Calculated properties

We ran EAM (force field) on NiFe(10-10) in R-3m, #166 (slab thickness = 5.7 Å) and found that its surface energy is 1.8 J/m².
When the (010) surface of HfTiSi4 in Amm2 (3.6 Å film) is calculated with PW91, the work function is 4.5 eV.
We ran r²SCAN on ScHf5 in P-62m, #189 and found that its computed band gap is 0.0 eV.
We ran PET-OMAD-S+D3(BJ) (machine-learned potential) on a 2D sheet of W3MoS7Te in Cm, #8 (2L) and found that its cleavage energy is 0.9 J/m².
We ran GGA-PBE on ordered ZnSe0.5S0.5 in Pmn2_1, #31 (remark: doubtful: it includes the strain energy of another functional's geometry) and found that its formation energy is -0.7 eV per atom.
When a 2D sheet of V2SnPtS4Se4 is calculated with GGA-PBE, the work function is 5.6 eV.
When Mn2NiO3(10-10) in P-3m1, #164 (slab thickness = 8.0 Å) is calculated with rigid-ion Morse (force field), the surface energy is 2.5 J/m².
We ran DFT-LDA on L11 NiCu in R-3m and found that its volume is 10 Å³ per atom.
When CaPd2As2(100) in I4/mmm, #139 (slab thickness = 4.3 Å) is calculated with DFT-LDA, the work function is 4.2 eV.
When ordered Zr0.5Ti0.5C(11-20) in R-3m, #166 (slab thickness = 4.8 Å) is calculated with DFT-LDA (remark: doubtful: it includes the strain energy of another functional's geometry), the surface energy is 3.9 J/m².
When an indium substitutional on tungsten (site 1 of 3) in W3MoSe7Te in Cm, #8 (site fraction 1/6) is calculated with rVV10, the substitution energy is 3.4 eV.
When CdZnSSe in P3m1, #156 is calculated with HSE, the computed band gap is 1.6 eV. Experiment gives Cd0.5Zn0.5S0.5Se0.5 (wurtzite, P63mc) a band gap of 2.43 eV (film, 300 K, optical transmission).
We ran GGA-PBE on an antimony substitutional on tin in SnSi2Ge3 in I-4m2, #119 (site fraction 1/5) and found that its lattice constant a is 4.113 Å, its lattice constant c is 17.49 Å, its mean distance from the doped site to its 4 nearest neighbours is 2.674 Å and its change in volume per atom is 0.943 %.
When cubic perovskite BaMoO3 is calculated with GGA-PBEsol, the density of states within about 0.4 eV of the Fermi level is 0.395 states/eV per atom.
When a cadmium substitutional on aluminum (site 3 of 3) in TiTaAl6 in Cmmm, #65 (doped at 1 in 24, biaxially strained by +1.5% in the (001) plane (tetragonal {110})) is calculated with GGA-PBE, the density of states within about 0.4 eV of the Fermi level is 0.349 states/eV per atom.
When an antimony substitutional on selenium in a sheet of ordered AlSe0.5S0.5 (site fraction 1/9) is calculated with HSE, the computed widest gap near the Fermi level is 1.171 eV, the computed gap between filled and empty levels is 0.256 eV and the largest spin moment on one atom is 0.280 μB.
When a gallium substitutional on silicon (next to 1 Ge, 4 Si, 3 V and 2 W) in VW3Ge2Si6 in C2/m, #12 (site fraction 1/18) is calculated with GGA-PBEsol, the density of states within about 0.4 eV of the Fermi level is 0.281 states/eV per atom.
When AuAlTe2(11-20) in R3m, #160 (slab thickness = 8.9 Å) is calculated with vdW-DF-cx, the computed smallest direct gap is 1.463 eV.
We ran r²SCAN on ordered In0.5Ga0.5As(11-20) in P3m1, #156 (slab thickness = 8.3 Å) and found that its computed smallest direct gap is 1.549 eV. Experimentally, bulk In0.5Ga0.5As (alloy, F-43m) has a band gap of 0.81 eV.
When a carbon substitutional on nitrogen in Al2NP in R-3m, #166 (doped with 25% carbon) is calculated with revPBE, the density of states within about 0.4 eV of the Fermi level is 0.180 states/eV per atom.
We ran DFT-LDA on ZrO2(100) in P4_2/nmc, #137 (slab thickness = 5.4 Å) and found that its ionization energy is 5.1 eV.
When a neutral Sn vacancy in MgCu4Sn in F-43m (24-atom cell, from the pure elements) is calculated with GGA-PBE (remark: doubtful: it includes the strain energy of another functional's geometry), the formation energy is 1.7 eV.
When the (0001) surface of β-Si3N4 in P63/m (7.3 Å film) is calculated with GGA-PBEsol, the ionization energy is 5.8 eV.
We ran GGA-PBEsol on half-Heusler LiZnN(110) (slab thickness = 10.3 Å) and found that its electron affinity is 3.1 eV.